First-principles data

Ag1 Cu4 Zn5(101) surface [P4/mmm], 11.2 Å thick / DFT-PBEsol / calculated band gap Eg 0.00 eV
InAl3PAs3 [Pm], neutral P interstitial, 32-atom cell / DFT-r2SCAN / greatest distance moved by any host atom 0.784 Å
B20 CoSi [P213], Si-site Fe (Fe_{Si}), 1-in-16 replacement / DFT-PBEsol / substitutional energy 1.95 eV
rutile SnO2 [P42/mnm], Sn-site As (As_{Sn}), 1-in-8 replacement / MS-B86bl / calculated ε(lowest unoccupied) − ε(highest occupied) 0.000 eV
L-Mg2NF / SevenNet-l3i5 (machine-learned potential) / average volume per atom 11.3 Å³/atom; vs observed: volume = 11.00 Å³/atom (diffraction)
Al1 Au2 Ga1 Ge2 Se8 [C2] / TM / effective mass of electrons 0.14 m_0
Pb2CdSe3 [P-3m1], (10-10) surface, 14.6 Å film / DFT-HSE06 / calculated band gap Eg 1.45 eV
B2 Cu2 O6 Sr1 [I4/mcm] / DFT-r2SCAN (remark: not the ground state) / maximum local spin moment 0.671 μB
Au2 Ge4 Hf1 Zr1 [P4mm] / DFT-r2SCAN / D(E) averaged from about 0.4 eV below to about 0.4 eV above EF 0.399 states/eV per atom
As1 O8 V1 Y2 [I-4] / DFT-HSE06 / calculated band gap Eg 4.77 eV
Mo3 Nb1 S4 Se4 [Cm], nanosheet, 1 ML / r2SCAN+D3(BJ) / mean distance to the closest neighbouring atom 2.457 Å / distance between the outermost atomic planes 3.314 Å / a-axis lattice constant 3.291 Å / lattice parameter b 11.40 Å
Y3IrNi2Al3 [P-62m] / OFR2 / formation enthalpy -0.70 eV per atom
Co2 Cr1 Fe1(100) surface [I-4m2], 3.5 Å thick / DFT (LDA) / total magnetic moment per atom 2.36 Bohr magnetons per atom
C5 Hf1 Nb2 Ti2 [R3m], Nb-site Ta (Ta_{Nb}) (site 2 of 2), 1-in-8 replacement / HSE12 / D(E) averaged from about 0.4 eV below to about 0.4 eV above EF 0.183 states/eV per atom
Ga2 Ge1 Mg1 O6(100) surface [C2/c], 8.3 Å thick / DFT-HSE06 / calculated band gap Eg 4.36 eV
Ga2SiO5 [Cmcm] / DFT-PBEsol / calculated widest gap in the density of states around EF 3.230 eV / calculated ε(lowest unoccupied) − ε(highest occupied) 3.230 eV